Computed values

AlZn4Cu4 (I4/mmm) by DFT-PBEsol -> volume 12.7 Å³/atom
NaCuF3 (Pnma) by DFT-PBEsol (remark: doubtful: it relaxed to a cell whose proportions differ from the given one's by over 8%) -> volume 11.5 Å³/atom
Pd8Co (I4/mmm) by EAM (force field) -> volume 14.4 Å³/atom
Sb2Se2Te (C2/m) by rev-vdW-DF2 -> volume 28.8 Å³/atom; vs expt.: Sb2Se2Te (R3m): volume = 28.79 Å³/atom (diffraction)
CuAg4La5 (P4/mmm) by r2SCAN+rVV10 -> volume 26.5 Å³/atom
IrMn3Si (P2_13) by PET-OMat-S (machine-learned potential) -> volume 13.3 Å³/atom
WRu2Si (P4/mmm) by DFT-r2SCAN -> volume 13.5 Å³/atom
CoLaSr (Cmcm) by DFT-PBEsol -> volume 30.6 Å³/atom
GaIn2PAs2 (Pm) by PET-OMat-S (machine-learned potential) -> volume 26.6 Å³/atom
AlZnCa (Imm2) by r2SCAN+D4 -> volume 21.4 Å³/atom
AlCuCa (Pnma) by PET-OMat-S (machine-learned potential) -> volume 20.0 Å³/atom
Al3Ag4 (R-3m) by PET-OMat-S (machine-learned potential) -> volume 17.2 Å³/atom
GaYI (P-3m1) by optB88-vdW -> volume 29.1 Å³/atom
Ni3Pd2 (R-3m) by DFT-PBEsol -> volume 12.3 Å³/atom
CoIr3Ni3Ru5 (Imm2) by DFT-r2SCAN -> volume 12.8 Å³/atom
Pd2Si (Fm-3m) by DFT-r2SCAN -> volume 15.3 Å³/atom; vs expt.: Pd2Si (P-62m): volume = 13.94 Å³/atom (diffraction)
Al4GaAs2Sb3 (Cm) by DFT-PBEsol -> volume 26.4 Å³/atom
Ag2TeCl6 (R-3) by rev-vdW-DF2 -> volume 25.4 Å³/atom
Ba5Zn3Cd3 (P-6m2) by DFT-r2SCAN -> volume 33.9 Å³/atom
HgCd7O8 (Cmmm) by r2SCAN+D3(BJ) -> volume 13.2 Å³/atom
Cr4Ta4Ti3Hf (P2/m) by DFT-HSE06 -> volume 15.6 Å³/atom
AlGaHf (P4/nmm) by PET-MAD-S 1.6 (machine-learned potential) -> volume 17.4 Å³/atom
ScAsO4 (P21/c) by vdW-DF3-opt2 -> volume 10.7 Å³/atom
GaRuHf (P-62m) by DFT-PBEsol -> volume 15.8 Å³/atom
PbClBr (Pnma) by DFT-PBEsol -> volume 26.6 Å³/atom
NaKRbSb (F-43m) by PET-OMat-S (machine-learned potential) -> volume 35.8 Å³/atom
Ti2Ge (P4/nmm) by DFT-PBEsol -> volume 15.8 Å³/atom
Mo4W5Nb (P4/mmm) by MACE-MPA-0 (machine-learned potential) -> volume 16.1 Å³/atom
IrB3 (P-6m2) by DFT-PBEsol -> volume 8.4 Å³/atom
In4NAs2Sb (Cm) by PET-OMAD-S (machine-learned potential) -> volume 26.2 Å³/atom
YAgSe2 (P-421m) by MACE-MPA-0 (machine-learned potential) -> volume 25.0 Å³/atom
CuGd3O6 (P-1) by SevenNet-0+D3(BJ) (machine-learned potential) -> volume 13.1 Å³/atom